- MoK2Cl4Br2 [C2/m, #12]: r²SCAN mean atomic volume 29 Å3/atom
- AlSc2N3 [C2/m, #12]: MACE-MPA-0 (machine-learned potential) mean atomic volume 11 Å3/atom
- SnTi2O6 [P-31m, #162]: rigid-ion Morse (force field) mean atomic volume 11 Å3/atom
- NbYSi [P4/nmm, #129]: MACE-MPA-0 (machine-learned potential) mean atomic volume 21 Å3/atom
- MoAs2 [C2/m, #12]: r²SCAN mean atomic volume 17 Å3/atom [experimental value: MoAs2 (C2): volume 16.77 Å³/atom (diffraction)]
- In4AuPdLa12 [P-62m, #189]: MACE-MPA-0 (machine-learned potential) mean atomic volume 32 Å3/atom
- Hf2ZrTiGe4O16 [Pmm2]: GGA-PBEsol mean atomic volume 11 Å3/atom
- In3AsS3 [Cm]: GGA-PBEsol mean atomic volume 28 Å3/atom
- SrI2 [R-3m, #166]: MACE-MPA-0+D3(BJ) (machine-learned potential) mean atomic volume 45 Å3/atom [experimental value: SrI2 (Pbca): volume 41.45 Å³/atom (diffraction)]
- Ag5Cu [Cm]: r²SCAN mean atomic volume 16 Å3/atom
- In3GaPAs3 [Cm]: HSE mean atomic volume 26 Å3/atom
- Zn3Ni2Sr [P6/mmm, #191]: r²SCAN mean atomic volume 16 Å3/atom
- CdHgZnS3 [C2]: GGA-PBEsol mean atomic volume 20 Å3/atom
- MnNb5 [P4/mmm, #123]: MACE-MPA-0 (machine-learned potential) mean atomic volume 17 Å3/atom
- Ni3BaP2 [C2/m, #12]: GGA-PBEsol mean atomic volume 16 Å3/atom
- Al2Cu2SeTe3 [Cm, #8]: MACE-MPA-0 (machine-learned potential) mean atomic volume 27 Å3/atom
- Be2SrP2 [I4/mmm, #139]: HSE mean atomic volume 17 Å3/atom
- Hf3Se [I-4, #82]: GGA-PBEsol mean atomic volume 19 Å3/atom
- Re6V2Ta3Si [Cmmm, #65]: N12 mean atomic volume 15 Å3/atom
- Al4GaP4As [Cm, #8]: GGA-PBEsol mean atomic volume 21 Å3/atom
- SnCd2O4 [C2/m, #12]: LDA mean atomic volume 13 Å3/atom [experimental value: SnCd2O4 (Pbam): volume 12.51 Å³/atom (diffraction)]
- Cs4Mg2Cd2SbAs3 [Fmm2]: PET-OMat-S (machine-learned potential) mean atomic volume 34 Å3/atom
- Co2CuAg4Al [P4mm]: EAM (force field) mean atomic volume 15 Å3/atom
- Zr2CoGa [P21/m]: GGA-PBEsol mean atomic volume 17 Å3/atom